First-principles data

1. rhombohedral TiNb3O6 (space group R-3, #148): DFT (r2SCAN) volume 13.1 Å³/atom
2. NbS3-I (space group P-1, #2): vdW-DF3-opt2 volume 18.9 Å³/atom
3. triclinic Zr15SnO32 (space group P1, #1): DFT (r2SCAN) volume 11.8 Å³/atom
4. tetragonal ScAu2 (space group I4/mmm, #139): DFT (r2SCAN) volume 18.3 Å³/atom
5. Pt4Si (space group P4/nmm): DFT (r2SCAN) volume 15.4 Å³/atom
6. tetragonal Al2GeTe (space group I-42d, #122): DFT (r2SCAN) volume 26.7 Å³/atom
7. MgCdSe2 (space group Pna21): r2SCAN+rVV10 volume 27.2 Å³/atom
8. spinel MnCr2O4: DFT (r2SCAN) volume 10.7 Å³/atom [measured: volume 10.72 Å³/atom (diffraction)]
9. monoclinic Ag2HgSiTe2Se2 (space group C2, #5): r2SCAN+rVV10 volume 27.6 Å³/atom
10. cubic Sc4C3 (space group I-43d, #220): DFT (r2SCAN) volume 13.3 Å³/atom
11. monoclinic CuMg2V2O8 (space group P2_1/c, #14): r2SCAN+U volume 11.1 Å³/atom
12. orthorhombic Gd2AgSi3 (space group Imm2, #44): r2SCAN+rVV10 volume 20.0 Å³/atom
13. tetragonal FeGa3 (space group P4_2/mnm, #136): r2SCAN+rVV10 volume 15.4 Å³/atom [measured: volume 16.07 Å³/atom (diffraction)]
14. orthorhombic Ca7Pt24SbO48 (space group Cmmm, #65), spin polarization neglected: DFT (r2SCAN) volume 12.0 Å³/atom
15. orthorhombic Ca2Ag5 (space group Ibam, #72): DFT (r2SCAN) volume 21.7 Å³/atom
16. triclinic Mn2Fe5 (space group P-1, #2): DFT (r2SCAN) volume 12.4 Å³/atom
17. hexagonal EuZnGe (space group P6_3/mmc, #194): r2SCAN+rVV10 volume 22.3 Å³/atom
18. Pd3Bi2Te2 (space group C2/m): DFT (r2SCAN) volume 24.1 Å³/atom
19. orthorhombic LaMgGa3O7 (space group Cmm2, #35): DFT (r2SCAN) volume 13.4 Å³/atom
20. tetragonal Tl2BeGeTe4 (space group I-42m, #121): r2SCAN+rVV10 volume 29.5 Å³/atom
21. cubic HgCd3Te4 (space group P-43m, #215): r2SCANh volume 35.1 Å³/atom
22. monoclinic MnTa2Se6 (space group C2/m, #12): r2SCAN+rVV10 volume 22.1 Å³/atom
23. rhombohedral CdInAsTe (space group R3m, #160): DFT (r2SCAN) volume 31.6 Å³/atom
24. tetragonal Zr2N (space group I4_1/amd, #141): DFT (r2SCAN) volume 16.4 Å³/atom
25. CaHf(BO3)2 (space group R-3): PBE0 volume 11.3 Å³/atom
26. trigonal ZrTeS (space group P3m1, #156): r2SCAN+rVV10 volume 27.0 Å³/atom
27. tetragonal RbBa23Sr8O32 (space group P4/mmm, #123): r2SCAN0 volume 20.1 Å³/atom
28. Ag24PtP7Te32 (space group P1): r2SCAN+rVV10 volume 28.7 Å³/atom
29. monoclinic K3Au3Br8 (space group C2/c, #15): r2SCAN+rVV10 volume 30.2 Å³/atom
30. cubic Ca6SnO8 (space group Fm-3m, #225): r2SCANh volume 14.3 Å³/atom
31. Nd2Sn2O7 (space group Fd-3m): DFT (r2SCAN) volume 13.6 Å³/atom
32. orthorhombic BaNb2O6 (space group Pmc2_1, #26): r2SCANh volume 13.9 Å³/atom [measured: BaNb2O6 (P21/c): volume 13.86 Å³/atom (diffraction)]